* Bi<sub>3</sub>SbTe<sub>6</sub> [R3m, rhombohedral]: GFN1-xTB (tight binding) cell volume per atom 30.2 Å³ per atom
* Na2MgZnAs2 [P-4m2], +2% biaxial strain in the (001) plane, other dimensions held: DFT-LDA minimum optical phonon frequency ω<sub>min</sub> at the Γ point (imaginary modes negative) 96.75 cm-1
* SbTe<sub>3</sub> [R3m, rhombohedral]: DFT (PBEsol) crystal density 6.943 g/cc, average distance from each atom to its closest neighbor 3.094 Å, lattice parameter a 4.120 Å, c 24.62 Å, mean Sb-site bond distance (CN = 6) 3.068 Å
* As<sub>3</sub>HfSeZr [P4mm, tetragonal]: PET-OMat-S (machine-learned potential) cell volume per atom 19.5 Å³ per atom
* AlMn<sub>2</sub>Sb [P2<sub>1</sub>, monoclinic]: DFT-LDA magnetic moment 1.12 μ_B/atom
* L12 Co<sub>3</sub>Ti [Pm-3m, cubic]: DFT (PBEsol) minimum optical phonon frequency ω<sub>min</sub> at the Γ point (imaginary modes negative) 189.1 cm-1
* MgAl2S4 [Pnma], +0.75% biaxial strain in the (010) plane: DFT (PBEsol) cell volume per atom 19.1 Å³ per atom; vs measured: unstrained MgAl2S4 (Pnma): volume 19.10 Å³/atom (diffraction)
* ZrNCl, sheet, -1.2% biaxial strain in its plane: WC CBM depth below vacuum 4.37 eV
* AuRb [Pm-3m, cubic], (001) biaxial strain, ε = -4.5%: r2SCAN meta-GGA cell volume per atom 32.8 Å³ per atom; vs measured: unstrained AuRb (Pm-3m): volume 34.64 Å³/atom (diffraction)
* InN [P-6m2, hexagonal], initial space group P-6m2: DFT-LDA total energy per atom referenced to the wurtzite (B4) structure 371.3 meV per atom
* GaInSb<sub>2</sub> [P3m1, trigonal], strained +4.5% in shear between [11-20] and [1-100]: PET-MAD-S 1.6 (machine-learned potential) minimum optical phonon frequency ω<sub>min</sub> at the Γ point (imaginary modes negative) 40.30 cm-1
* I<sub>2</sub>K<sub>2</sub>Na<sub>2</sub>O [I4/mmm, tetragonal]: r2SCAN+D3(BJ) calculated band-gap energy 1.98 eV
* Ba<sub>3</sub>O<sub>9</sub>PbTi<sub>2</sub> [Amm2, orthorhombic], at 4 gigapascals: DFT (PBE) longest Pb–neighbour distance in the first coordination sphere 2.173 Å, volume strain ε<sub>V</sub> -3.296 %
* MoS<sub>8</sub>W<sub>3</sub> [R3m, rhombohedral], (0001) biaxial strain, ε = -1.5%: SevenNet-l3i5+D3(BJ) (machine-learned potential) cell volume per atom 16.9 Å³ per atom
* ZrGeTe4 [Cmc21], -1.2% uniaxial strain along [001]: PBE+D3(BJ) strain-induced change in total energy 0.998 meV per atom, applied uniaxial stress (σ > 0 for tension) -0.907 GPa
* Cu<sub>8</sub>NiPt<sub>3</sub> [Pmmm, orthorhombic], under uniaxial strain of -0.75% in the [100] direction: DFT (PBEsol) longest Cu–neighbour distance in the first coordination sphere 2.618 Å, ⟨ε<sub>⊥</sub>⟩ 0.324 %